Computed values

Cu2MgSiS4 (space group Pmn21) by r2SCAN-L => volume 18.6 Å^3/atom [experimental value: volume = 18.83 Å³/atom (293 K, diffraction)]